Task: estimate the HISS result for K2Pd3Se4 (Fmmm).
Answer: calculated electronic band gap 1.85 eV

Q: What does RS-DDH give for orthorhombic Sb2Se3 (Pnma, No. 62) (under biaxial strain of -3% in the (100) plane)?
A: The calculated electronic band gap is 1.05 eV.
Experiment gives unstrained Sb2Se3 (orthorhombic, Pnma) a band gap of 1.2 eV (0 K, approximate).

Q: What does GW (G₀W₀@r²SCAN) give for kesterite Cu2CdGeS4 (I-4)?
A: The calculated electronic band gap is 1.14 eV.
Experimentally, Cu2CdGeS4 (orthorhombic wurtzite-like, Pmn21) has a band gap of 2.05 eV (quoted from earlier experiment).

Q: What does DD-RSH-CAM+SOC give for Na2LiH3I2ClBr3 (P1, No. 1)?
A: The calculated electronic band gap is 6.48 eV.

Q: What does DD-RSH-CAM give for ordered W0.5Mo0.5S2 (R3m, No. 160)?
A: The calculated electronic band gap is 1.37 eV.
In experiments on W0.5Mo0.5S2 (R3m), the optical gap is 1.87 eV (nanostructure, 1 layer, 295 K, reflectance contrast).

Task: estimate the HSEsol result for the magnesium lutetium nickel phosphide MgLuNi2P2 (P-3m1, No. 164) (at the lattice parameters of MgLaNi2P2).
Answer: calculated electronic band gap 0.00 eV

Task: estimate the RS-DDH+SOC result for ordered Mg0.2Zn0.8S (I-4m2, No. 119).
Answer: calculated electronic band gap 3.82 eV

Q: What does EV93 give for the barium gold nitride Ba2AuN (R-3m, No. 166)?
A: The calculated electronic band gap is 0.97 eV.

Task: estimate the LDA result for Cu2ZnGeTe4 (I-4) (-1% biaxial strain in the (001) plane).
Answer: calculated electronic band gap 0.00 eV

Q: What does PBEsol+D3 give for K5H4I (Immm)?
A: The calculated electronic band gap is 3.36 eV.

Task: estimate the HSEsol result for the lithium gold carbide LiAuC2 (P-6m2, No. 187).
Answer: calculated electronic band gap 2.00 eV

Task: estimate the mTASK result for Sr3BPO3 (P6_3/mmc, No. 194) (at the lattice parameters of Ba3BPO3).
Answer: calculated electronic band gap 4.31 eV

Q: What does HSE12s give for C2HgN2S2 (P2_1/c, No. 14)?
A: The calculated electronic band gap is 3.60 eV.

Task: estimate the PBEsol+DMFT result for Ta5VCN5 (P3m1, No. 156).
Answer: calculated electronic band gap 0.00 eV

Task: estimate the TASK result for the calcium tungsten oxide Ca3WO6 (P2_1/c, No. 14).
Answer: calculated electronic band gap 4.26 eV
As measured, it has a band gap of 3.6 eV (powder, diffuse reflectance).

Task: estimate the optB88-vdW+SOC result for MnCr3Al2B4 (Cm).
Answer: calculated electronic band gap 0.00 eV